{"formula": "O6 Ru1 Sn1 Sr2", "sg": "No. 87", "case": "+1% axial strain in the [001] direction", "xc": "vdW-DF-C09", "magnetization M [μ_B/atom]": 0.20}
{"formula": "Al3 Co1 Pt4", "sg": "No. 156", "xc": "r²SCAN", "magnetization M [μ_B/atom]": 0.21}
{"formula": "Ba1 Mn1 O6 Sr1 W1", "sg": "No. 216", "case": "12 GPa", "xc": "PBEsol", "remark": "doubtful: the run may have ended in a false, metastable or unconverged electronic or spin state", "magnetization M [μ_B/atom]": 0.28}
{"formula": "MgFe2B2", "sg": "I4/mmm", "xc": "LDA (VWN)", "remark": "not the ground state", "magnetization M [μ_B/atom]": 0.43}
{"formula": "lacunar spinel Mo₄GaS₈", "sg": "No. 216", "xc": "PBEsol", "magnetization M [μ_B/atom]": 0.05}
{"formula": "Cr1 N3 Ti1 Zr1", "sg": "No. 44", "xc": "PBEsol", "magnetization M [μ_B/atom]": 0.36}
{"formula": "VReO3F2", "sg": "Cmcm", "xc": "r²SCAN", "magnetization M [μ_B/atom]": 0.45}
{"formula": "Ag1 Co1 Cu1", "sg": "No. 156", "case": "-4.5% biaxial strain parallel to (0001), zero out-of-plane strain", "xc": "PBEsol", "magnetization M [μ_B/atom]": 0.00}
{"formula": "Cu3 Mn1 Sb2", "sg": "No. 99", "xc": "PW91", "magnetization M [μ_B/atom]": 0.64}
{"formula": "Fe3 Ni2", "sg": "No. 12", "case": "-2.25% axial strain in the [001] direction", "measured": "unstrained Fe0.6Ni0.4 (alloy, Fm-3m): saturation moment per atom = 1.8 μB (experimental value quoted from Swartzendruber et al.)", "xc": "PBE", "magnetization M [μ_B/atom]": 1.79}
{"formula": "O1 S1 V1", "sg": "No. 31", "xc": "vdW-DF", "magnetization M [μ_B/atom]": 0.27}
{"formula": "La2RuAlO6", "sg": "P4/mmm", "xc": "WC", "magnetization M [μ_B/atom]": 0.00}
{"formula": "stannite Cu₂MnSnS₄", "measured": "saturation moment per atom = 0.5875 μB (in a saturating field, 1.4 K, vibrating-sample magnetometry)", "xc": "WC", "magnetization M [μ_B/atom]": 0.61}
{"formula": "F7 In1 Mn1 Na2", "sg": "No. 46", "xc": "r²SCAN", "magnetization M [μ_B/atom]": 0.00}
{"formula": "RbK2Mn2F7", "sg": "I4/mmm", "xc": "vdW-DF", "remark": "not the ground state", "magnetization M [μ_B/atom]": 0.83}
{"formula": "Ge1 Hg1 Ir4 Mn2", "sg": "No. 166", "case": "under biaxial strain of +1.5% in the (0001) plane", "xc": "r²SCAN", "magnetization M [μ_B/atom]": 1.06}
{"formula": "L10 PtMn", "case": "under a pressure of 10 GPa, initially Cmmm", "xc": "PBEsol", "magnetization M [μ_B/atom]": 1.98}
{"formula": "Cs2KNiF6", "sg": "Fm-3m", "xc": "r²SCAN", "magnetization M [μ_B/atom]": 0.30}
{"formula": "fcc Co", "measured": "saturation moment per atom = 1.7 μB (close-packed cubic)", "xc": "PBEsol", "magnetization M [μ_B/atom]": 1.66}
{"formula": "Cr1 N2 Ti1", "sg": "No. 123", "case": "under biaxial strain of -1.2% in the (110) plane", "xc": "PBEsol", "magnetization M [μ_B/atom]": 0.59}
{"formula": "Y4Mn3Ga16", "sg": "P4/mmm", "xc": "PBE", "magnetization M [μ_B/atom]": 0.25}
{"formula": "CdI2-type FeBr2", "sg": "P-3m1", "measured": "saturation moment per atom = 1.416 μB (in a saturating field, 4.2 K, magnetization above the metamagnetic transition at 3.15 T)", "xc": "r2SCAN+rVV10", "magnetization M [μ_B/atom]": 1.33}
{"formula": "Fe3 N1 Pd1", "sg": "No. 221", "case": "under biaxial strain of +2.4% in the (001) plane", "xc": "LAK", "magnetization M [μ_B/atom]": 1.80}
{"formula": "Mn1 Rb1 Sb1", "sg": "No. 129", "case": "+3% biaxial strain parallel to (001), zero out-of-plane strain", "xc": "PBEsol", "magnetization M [μ_B/atom]": 0.00}